Computed values

crystal, symmetry, case, expt., functional, remark, V/N [Å³ per atom]
C5FeO5, C2/c, -2% (001) biaxial strain, unstrained C5FeO5 (C2/c): volume = 16.01 Å³/atom (diffraction), HSE06+D3, -, 15.6
C10H3Br2Cl2IN2, P1, -, "volume = 16.71 Å³/atom (110 K, diffraction)", rVV10, -, 16.3
ZrBaN2, P4/nmm, +1.5% uniaxial strain parallel to [001], -, PET-OMAD-S (machine-learned potential), -, 18.0
HgCa3O, Pm-3m, -, -, GGA-PBEsol, -, 21.9
C18H12BrN3O3, P-1, -, -, r2SCAN+D3(BJ), -, 10.1
RuTa, P4/mmm, P = 8 GPa, RuTa (P4/mmm) at ambient pressure: volume = 15.96 Å³/atom (diffraction), WC, -, 15.2
C10H6Br2AgAt4N2, P-1, P = 1 GPa, -, r2SCAN+D3(BJ), -, 17.6
Ni3Pt4W2, C2/m, +2.4% uniaxial strain parallel to [100], -, GGA-PBEsol, -, 13.6
Hg4Sr2Ba, Immm, -4.5% (001) biaxial strain, -, HSE06 hybrid DFT, -, 32.4
C5H5NO3S, P2_1/c, -, "volume = 10.26 Å³/atom (298 K, diffraction)", MACE-MPA-0+D3(BJ) (machine-learned potential), -, 10.3
NiCoRu, P3m1, -, -, r2SCAN meta-GGA, -, 11.9
zinc-blende BeO, -, -, BeO (P63mc): volume = 6.90 Å³/atom (diffraction), GGA-PBEsol, -, 6.9
Fe2P2O7, C2/m, +1% uniaxial strain parallel to [010], "unstrained Fe2P2O7 (P21/c): volume = 10.37 Å³/atom (296 K, diffraction)", MACE-MPA-0 (machine-learned potential), doubtful: it relaxed to a cell whose proportions differ from the given one's by over 8%, 11.6
NiFeSi, P6_3/mmc, -, -, GGA-PBEsol, -, 10.7
Co3In2, P-3m1, -, -, GGA-PBEsol, -, 15.2
cubic Laves phase Fe2Hf, -, -, -, r2SCAN meta-GGA, -, 14.5